{"compound": "O7 Pt2 Sc2", "space_group": "Fd3̄m", "method": "HSE06 hybrid DFT", "theoretical energy band gap [eV]": 3.56}
{"compound": "Ge2 Mg1 Na4 Se6", "space_group": "C2", "method": "HSE06 hybrid DFT", "theoretical energy band gap [eV]": 2.84, "expt.": "band gap = 2.53 eV (UV-vis-NIR diffuse reflectance)"}
{"compound": "Bi1 O4 Zr1", "space_group": "P1̄", "method": "DD-r2SCANH with spin-orbit coupling", "theoretical energy band gap [eV]": 2.66}
{"compound": "As8 F48 N8 S15 Te1", "space_group": "Cm", "method": "HSE06 hybrid DFT", "theoretical energy band gap [eV]": 2.06}
{"compound": "KTaWO6", "space_group": "Ima2", "method": "DD-r2SCANH with spin-orbit coupling", "theoretical energy band gap [eV]": 5.61}
{"compound": "S1 Sc6 Se2", "space_group": "P3̄1m", "method": "r2SCAN+rVV10", "theoretical energy band gap [eV]": 0.00}
{"compound": "SiO2", "space_group": "P6222", "method": "HSE06 hybrid DFT", "theoretical energy band gap [eV]": 7.50, "expt.": "SiO2 (amorphous): band gap = 8.9 eV (approximate)"}
{"compound": "Fe1 Rh7", "space_group": "Fm3̄m", "method": "r2SCAN meta-GGA", "theoretical energy band gap [eV]": 0.00}
{"compound": "Al2 C1 S1", "space_group": "I4̄2d", "method": "DD-r2SCANH", "theoretical energy band gap [eV]": 3.00}
{"compound": "In3 La1 S6", "space_group": "P2₁/m", "method": "HSE06 hybrid DFT", "theoretical energy band gap [eV]": 1.97}
{"compound": "Ni5 Si3 Y2", "space_group": "Ibam", "method": "r2SCAN meta-GGA", "theoretical energy band gap [eV]": 0.00}
{"compound": "DyCrSe3", "space_group": "Pnma", "method": "HSE06 hybrid DFT", "remark": "4f levels left out", "theoretical energy band gap [eV]": 0.61}